Task: estimate the rVV10 result for skippenite (Bi2Se2Te).
Answer: volume 32 Å³/atom
Experiment gives Bi2Se2Te (R-3m) a volume of 29.43 Å³/atom (diffraction).

Task: estimate the PET-OMat-S (machine-learned potential) result for Ta4MoIr3 (I4/mmm).
Answer: lowest optical phonon at the zone centre (negative if imaginary) -86.21 cm⁻¹

Task: estimate the r²SCAN result for Li2O8IBr (I-4m2).
Answer: calculated smallest direct gap 3.093 eV

Task: estimate the MACE-MPA-0 (machine-learned potential) result for CsMg3CdBi3 (Pmm2).
Answer: bulk modulus 20 GPa

Q: What does LDA give for Zr4SnSe6Te4 (P3m1)?
A: The density of states within about 0.4 eV of the Fermi level is 0.251 states/eV per atom.

Task: estimate the r2SCAN+rVV10 result for AlB4N3P2 (Fmm2).
Answer: lattice constant a 2.889 Å, lattice constant b 7.171 Å, lattice constant c 25.56 Å, density 2.185 g/cm³ and mean distance to the nearest neighbour 1.585 Å

Q: What does rigid-ion Morse (force field) give for SrFe2ZrO6 (P4/mmm)?
A: The lowest optical phonon at the zone centre (negative if imaginary) is -183.4 cm⁻¹.

Q: What does PBEsol+SOC give for Mg2Co2Si (P4/mbm)?
A: The density of states within about 0.2 eV of the Fermi level is 0.696 states/eV per atom.

Q: What does r²SCAN give for Ba2ULi2S5 (C2/m) (remark: doubtful)?
A: The mean electron mass is 3.24 m_e.

Q: What does v2-sregTM give for ScMn2Ga4 (I4/mmm)?
A: The calculated band gap is 0.0 eV.

Task: estimate the PET-OMat-S (machine-learned potential) result for Co6Cu2FeNi (Amm2).
Answer: energy of formation 0.0 eV/atom

Q: What does HSE06+D3 give for C4H10F4PbS2 (P2_1/c)?
A: The volume is 11 Å³/atom.